Calculated properties

DFT (r2SCAN) gives HgLa2O2Se2 (P4_2/nmc) (remark: without LO-TO splitting) a highest optical phonon frequency at Γ of 530 1/cm. DFT (r2SCAN) predicts that GePS (Cmcm) (remark: without LO-TO splitting) has a highest optical phonon frequency at Γ of 458 1/cm. DFT (r2SCAN) gives BaGeF6 (R-3m) (remark: without LO-TO splitting) a highest optical phonon frequency at Γ of 622 1/cm. DFT (r2SCAN) predicts that LiAs (P2_12_12_1) (remark: without LO-TO splitting) has a highest optical phonon frequency at Γ of 337 1/cm. DFT (r2SCAN) predicts that BAsO4 (P2/c) (remark: without LO-TO splitting) has a highest optical phonon frequency at Γ of 1128 1/cm. DFT (r2SCAN) gives NpSrN3 (Ibam) (remark: without LO-TO splitting) a highest optical phonon frequency at Γ of 838 1/cm. r²SCAN+rVV10 gives aragonite-type LaBO3 (remark: without LO-TO splitting) a highest optical phonon frequency at Γ of 1379 1/cm. hybrid DFT (HSE06) predicts that Hf5O7F6 (Pmma) (remark: without LO-TO splitting) has a highest optical phonon frequency at Γ of 896 1/cm. DFT (r2SCAN) predicts that ScPO4 (Cmcm) (remark: without LO-TO splitting) has a highest optical phonon frequency at Γ of 1172 1/cm. DFT (r2SCAN) predicts that ZrO5S (P4/nmm) (remark: without LO-TO splitting) has a highest optical phonon frequency at Γ of 1185 1/cm. DFT-PBE gives NbBiO4 (P2/c) (remark: without LO-TO splitting) a highest optical phonon frequency at Γ of 716 1/cm. As measured, NbBiO4 (Pnna) has a highest zone-centre phonon of 894 cm⁻¹ (powder, Raman scattering at room temperature). DFT (r2SCAN) predicts that Fe4ThP12 (Im-3) (remark: without LO-TO splitting) has a highest optical phonon frequency at Γ of 430 1/cm. r²SCAN+rVV10 gives PbI2 (R3m) (remark: without LO-TO splitting) a highest optical phonon frequency at Γ of 119 1/cm. In experiments on PbI2 (layered hexagonal, P-3m1), the highest zone-centre phonon is 94.1 cm⁻¹ (film, 300 K, Raman). hybrid DFT (HSE06) predicts that α-P3N5 (C2/c) (remark: without LO-TO splitting) has a highest optical phonon frequency at Γ of 1423 1/cm. DFT (r2SCAN) gives ThGeO4 (P-43m) (remark: without LO-TO splitting) a highest optical phonon frequency at Γ of 916 1/cm. DFT (r2SCAN) predicts that β-Hf2O9P2 (remark: without LO-TO splitting) has a highest optical phonon frequency at Γ of 1301 1/cm.